DFT results

Measurements on ZnO (P63mc) at ambient pressure find a highest zone-centre phonon of 551.7 cm⁻¹ (single crystal, 10 K, inelastic neutron scattering). SevenNet-l3i5 (machine-learned potential) predicts that body-centered tetragonal ZnO (pressure: 1.5 GPa) (remark: without LO-TO splitting) has a highest phonon wavenumber at q = 0 (without LO–TO splitting) of 550 cm-1.
Experimentally, LaMg3 (Fm-3m) has a volume of 26.29 Å³/atom (diffraction). PBE+D3 gives D03 LaMg3 a mean atomic volume of 26 Å³/atom.
PBEsol predicts that Sn2SSe (R-3m) (biaxially strained by -1.5% in the (11-20) plane) has a lowest Γ-point phonon frequency excluding acoustic modes (imaginary reported as negative) of 32.93 cm-1.
PBE+U predicts that CsFeNiF5 (Imma) has a unit-cell edge length a of 6.568 Å, a lattice parameter b of 7.601 Å and a unit-cell parameter c of 10.77 Å.
PBE gives Hf2RuNi (Immm) a formation energy per atom of -0.6 eV atom⁻¹.
PET-MAD-S 1.6+D3(BJ) (machine-learned potential) gives Ag4I3Cl (Pm-3m) (remark: without LO-TO splitting) a highest phonon wavenumber at q = 0 (without LO–TO splitting) of 129 cm-1.
Experimentally, SiO2 (P6222) at ambient pressure has a volume of 13.23 Å³/atom (diffraction). non-SCC DFTB (tight binding) predicts that SiO2 (P6222) (at 2 GPa) has a mean atomic volume of 13 Å³/atom.
PBE predicts that CoAgCu4 (Pm) has a mean density of states in a window of roughly ±0.2 eV centred on EF of 0.576 states/eV per atom, a spin polarization near EF of -49.16 % and a maximum spin magnetic moment on a single atom of 1.428 μB.
PBEsol+U predicts that MgZnO2 (Pmn21) has a mean atomic volume of 12 Å³/atom.
r2SCAN+D3(BJ) predicts that a two-dimensional crystal of Ga2SeS has a calculated VBM–CBM gap of 2.5 eV.
PBEsol predicts that a two-dimensional crystal of GaTe has a calculated minimum direct band gap of 1.832 eV.
PBE predicts that PtPdSi2 (P21/m) ([010], [001] shear strain component = +0.75%) has a calculated VBM–CBM gap of 0.0 eV.